Calculated properties

| compound | symmetry | system | theory | remark | result | experiment |
|---|---|---|---|---|---|---|
| K3NaTe2O6 | P-3 | -1.2% biaxial strain in the (0001) plane | MACE-MPA-0 (machine-learned potential) | - | atomic volume 18.8 Å³ per atom | - |
| ordered PbSn₂S₁.₅Se₁.₅ | No. 10 | - | MACE-MPA-0 (machine-learned potential) | - | atomic volume 27.3 Å³ per atom | - |
| GeSi7C8 | R3m | - | GFN1-xTB (tight binding) | - | atomic volume 11.4 Å³ per atom | - |
| ordered LiTa₀.₅Nb₀.₅PCl | No. 187 | - | PW91 | - | density of states N(E) averaged over approximately EF ± 0.4 eV 0.562 states/eV per atom | - |
| Pb₃Se₂Te | No. 12 | +2% biaxial strain parallel to (001), zero out-of-plane strain | PET-OMat-S (machine-learned potential) | - | energy difference ΔE with respect to the unstrained lattice 7.369 meV/atom; average in-plane stress (σxx + σyy)/2 (tensile > 0) 1.748 GPa | - |
| rock salt CrN | No. 225 | - | PBE | not the ground state | bulk modulus B 201 GPa | bulk modulus 257 GPa (powder, 300 K, synchrotron X-ray diffraction in a large-volume press) |
| NaNb₄O₅F | No. 123 | -2% (001) biaxial strain | optB88-vdW | - | calculated energy gap 0.00 eV | - |
| In6GaAlN8 | P3m1 | - | MACE-MPA-0 (machine-learned potential) | - | atomic volume 14.7 Å³ per atom | - |
| TiSnS2Se2 | - | sheet, +0.5% biaxial strain in its plane | SevenNet-l3i5 (machine-learned potential) | - | energy difference ΔE with respect to the unstrained lattice 0.417 meV/atom; average in-plane stress (tensile positive) 0.338 N/m | - |
| CoNiCu | No. 5 | -4.5% (010) biaxial strain | EAM (force field) | - | atomic volume 10.8 Å³ per atom | - |
| PbSnSeTe | No. 160 | -1.2% (0001) biaxial strain | LDA | without LO-TO splitting | maximum zone-center phonon frequency (no LO-TO splitting) 132 cm-1 | - |
| AlSc₂Ga₃N₆ | No. 156 | uniaxial strain ε = +2% along [0001] | PBEsol | - | conduction-band effective mass 0.40 m₀ | - |
| ordered Sn₀.₂Si₀.₈C | No. 160 | +2.4% (11-20) biaxial strain | GFN1-xTB (tight binding) | - | calculated direct band gap 2.328 eV | - |
| Al₄ZrC₄ | No. 164 | at a pressure of 16 GPa | PBEsol | - | density of states N(E) averaged over approximately EF ± 0.4 eV 0.117 states/eV per atom | - |
| PbZnSSe | No. 156 | - | PBE+U | - | hole conductivity effective mass (directional harmonic mean) 0.533 m₀ | - |
| In2GaAs3 | Imm2 | +6.75% shear strain between [001] and [100] | PET-OMat-S (machine-learned potential) | - | energy difference ΔE with respect to the unstrained lattice 14.55 meV/atom; shear stress τ 2.510 GPa | - |